DD-r²SCANH predicts that cubic ordered In0.25Al0.75As (#215) (-0.8% strain applied along the [001] axis) has a calculated band gap of 2.21 eV.
rVV10 gives monoclinic CdSbCl (#11) a volume of 29.6 Å³ per atom.
DFT (PBEsol) gives Mg3Hf2TiIr3Al3 (Imm2) a lowest optical phonon at the zone centre (negative if imaginary) of 80.99 cm⁻¹.
DFT (r2SCAN) predicts that trigonal GeSi2 (#164) (at 0.5 GPa) (remark: without LO-TO splitting) has a highest zone-center phonon of 499 cm⁻¹.
DFT (PBEsol) gives tetragonal Mo4Ta (#139) a resistivity from phonons at 300 K (in the basal plane) of 4.872 μΩ cm, a resistivity from phonons at 300 K (along c) of 5.756 μΩ cm, an electron-phonon coupling constant λ of 0.239 and an electrons' mean free path at 300 K of 20.10 nm.
HISS gives tetragonal Zn4Cu6VTa (#139) (remark: doubtful: it relaxed to a cell whose proportions differ from the given one's by over 8%) a density of states within about 0.4 eV of the Fermi level of 0.314 states/eV per atom.
SCAN+rVV10 gives orthorhombic Al2InP2Sb (#44) a formation energy of -0.41 eV per atom.
DFT (LDA) gives tetragonal Sr2PBr (#141) an electron effective mass of 0.34 electron masses.
MACE-MPA-0 (machine-learned potential) gives rhombohedral NiPdO2 (#166) (-0.5% isotropic strain within the (0001) plane) (remark: without LO-TO splitting) a highest zone-center phonon of 515 cm⁻¹.
HISS+SOC predicts that cubic SnPdLuLi (#216) has a calculated smallest direct gap of 1.025 eV and a hole mass (harmonic mean over directions) of 0.178 m_e.
optB88-vdW predicts that tetragonal SrC2 (#136) has a volume of 20.6 Å³ per atom. In experiments on SrC2 (I4/mmm), the volume is 19.09 Å³/atom (diffraction).
DFT (PBEsol) gives tetragonal Ag5Hf (#123) (+1% isotropic strain within the (001) plane) (remark: without LO-TO splitting) a highest zone-center phonon of 174 cm⁻¹.
PET-OMat-S (machine-learned potential) gives tetragonal K2N3Br (#127) a bulk modulus of 17 GPa.
DFT (r2SCAN) gives orthorhombic ordered Sn0.1Ge0.3Si0.6 (#44) (+3% equibiaxial strain in (100), other strain components zero) a lowest optical phonon at the zone centre (negative if imaginary) of 61.98 cm⁻¹.
DFT (LDA) gives trigonal Cd4Mg2S3Se3 (#156) a volume of 25.4 Å³ per atom.
PBEsol+DMFT predicts that Zr5MoSi4 (P4/m) has a largest lasting moment of a d shell in the paramagnet of 0.065 μB, a largest instantaneous moment of a d shell of 1.747 μB and a mass enhancement of the quasiparticles of 1.018.
r²SCAN+rVV10 gives orthorhombic GaLuTe3 (#36) a volume of 32.9 Å³ per atom.
DFT (PBEsol) predicts that monoclinic Tl3TeBr (#12) (+1.5% isotropic strain within the (100) plane) has a lowest optical phonon at the zone centre (negative if imaginary) of 16.86 cm⁻¹.
DFT (PBEsol) gives rhombohedral ordered In0.5GaAl0.5O3 (#148) (at 5 GPa) a lowest optical phonon at the zone centre (negative if imaginary) of 115.4 cm⁻¹, a mean lattice thermal conductivity at 300 K of 8.358 W/(m K), a lattice thermal conductivity across the c axis at 300 K of 8.849 W/(m K) and a mean lattice thermal conductivity at 300 K with a single isotope of each element of 8.376 W/(m K).
DFT (PBEsol) predicts that tetragonal HgTiHf (#129) has an elastic constant C33 of 133.6 GPa, an elastic constant C44 of 55.70 GPa and a Poisson's ratio (Hill average) of 0.366.
SevenNet-0 (machine-learned potential) predicts that tetragonal SnZrY (#129) has an elastic constant C44 of 25.29 GPa, a Poisson's ratio (Hill average) of 0.392, a longitudinal speed of sound in a polycrystal of 3.949 km/s, a transverse speed of sound in a polycrystal of 1.662 km/s and an elastic Debye temperature of 187.7 K.
DFT (PBEsol) predicts that hexagonal NaBrF2 (#194) has a lowest optical phonon at the zone centre (negative if imaginary) of -32.55 cm⁻¹, a mean electronic relative permittivity of 2.439 and a long-wavelength refractive index (mean over directions) of 1.562.
PET-MAD-S 1.6 (machine-learned potential) predicts that tetragonal ordered Zr0.5Ti0.5MoSi (#99) (remark: doubtful: the cell is unstable against strain in DFT) has an elastic constant C11 of 208.2 GPa, an elastic constant C12 of 208.3 GPa, an elastic constant C13 of 73.48 GPa, an elastic constant C33 of 348.5 GPa and an elastic constant C44 of 76.32 GPa.
hybrid DFT (HSE06) gives monoclinic MgSrBaTeO6 (#8) (remark: doubtful) an electron effective mass of 0.36 electron masses.